Simulation summary

Tl2MnFCl3 in Immm, #71 | vdW-DF2 (remark: not the ground state) | mean atomic volume: 26.6 Å3/atom
MgGeO3 ilmenite | HSE06 hybrid DFT | mean atomic volume: 9.7 Å3/atom [experimental value: volume 9.67 Å³/atom (diffraction)]
MnTiF6 in Fm-3m, #225 | LDA+U | net spin moment: 0.62 Bohr magnetons per atom
Fe7Co3PdNi3 in P4mm, #99 | DFT (PBEsol) | net spin moment: 1.82 Bohr magnetons per atom
IrNiCu2Ag3 in Cm, #8 | HSE12 | calculated energy band gap: 0.00 eV
Re5Fe in Cmmm, #65 | DFT-LDA | net spin moment: 0.16 Bohr magnetons per atom
MgMnSe2 in P-4m2, #115 | DFT-LDA | net spin moment: 1.25 Bohr magnetons per atom
Lu2NiIrAl4 in Amm2, #38, ε_biax = +1.5% in the (010) plane | r2SCAN meta-GGA | DOS near EF (about ±0.2 eV): 0.462 states/eV per atom | E_strained − E_unstrained: 3.424 meV per atom | half-trace of the in-plane stress tensor (compression negative): 2.376 GPa
Ru4Ni5Pt in Amm2, #38 | DFT (PBEsol) | mean atomic volume: 12.1 Å3/atom
VTaGe in I4/mmm, #139 | PBEsol+DMFT | largest local d moment surviving at long times in the paramagnet: 0.934 μB | maximum short-time (τ = 0) d-shell moment: 2.130 μB | quasiparticle mass renormalization: 1.859
TiFeO3 in R-3c, #167 | r2SCAN meta-GGA (remark: not the ground state) | mean atomic volume: 10.5 Å3/atom [experimental value: TiFeO3 (R-3): volume 10.53 Å³/atom (diffraction)]
S in C2221, #20 | rev-vdW-DF2 | calculated minimum vertical band gap: 1.859 eV
MgCdHfO4 in Imma, #74 | r2SCAN meta-GGA | mean atomic volume: 12.8 Å3/atom
SnSSe in Ima2, Ima2 order with 57% unlike pairs | AFQMC | cohesive energy (E_coh): 3.365 eV per atom
Ag2SnSbS4 in P2/m, #10 | PET-OMat-S (machine-learned potential) | incompressibility: 65 GPa
orthorhombic BaCu2Se2, (001)-plane biaxial strain: +3%, cell clamped out of plane | evGW@r2SCAN | calculated minimum vertical band gap: 1.202 eV | median optical transition energy: 4.630 eV [experimental value: BaCu2Se2 (Pnma): optical gap 1.8 eV (roughly, at room temperature, by optical transmission and diffuse reflectance, on a polycrystal)]
infinite-layer LaNiO2, +2.4% [001] uniaxial strain, lateral dimensions fixed | PBEsol+SOC | DOS near EF (about ±0.2 eV): 0.323 states/eV per atom | maximum spin magnetic moment on a single atom: 0.110 μB | largest absolute orbital contribution to an atom's magnetic moment: 0.021 μB
CuCaAlSe3 in Cm, #8 | SevenNet-l3i5 (machine-learned potential) | formation energy: -0.97 eV per atom
NbGeO4 in Cmmm, +2% biaxial strain in the (001) plane | r2SCAN meta-GGA | mean atomic volume: 10.8 Å3/atom
CaCu2Te2 in P-3m1 | HSE06 hybrid DFT | crystal density: 5.780 g/cm³ | average distance from each atom to its closest neighbor: 2.764 angstrom | unit-cell edge length a: 4.391 angstrom | cell length c: 7.268 angstrom | mean bond length between the Te site and its 4 nearest neighbours: 2.669 angstrom
Li10SnP2S12 in P42mc, #105 | HSE06 hybrid DFT | calculated minimum vertical band gap: 3.228 eV | reciprocal of the direction-averaged inverse hole effective mass: 2.709 mₑ
CoNi5Cu4 in P4/mmm, #123, -2.4% strain applied along the [100] axis | MS1 | net spin moment: 0.50 Bohr magnetons per atom
Ta2CrGe3C6 in P3m1, #156 | SCAN | DOS near EF (about ±0.4 eV): 0.258 states/eV per atom | spin polarization near the Fermi level: 0.81 % | maximum spin magnetic moment on a single atom: 2.411 μB
GaAl3P3As in R3m | HSE06 hybrid DFT | calculated minimum vertical band gap: 1.979 eV | reciprocal of the direction-averaged inverse hole effective mass: 0.294 mₑ | modulus of rigidity (Hill average): 50.41 GPa | modulus of elasticity (Hill average): 126.5 GPa | elastic stiffness constant C11: 162.1 GPa | elastic stiffness constant C12: 52.75 GPa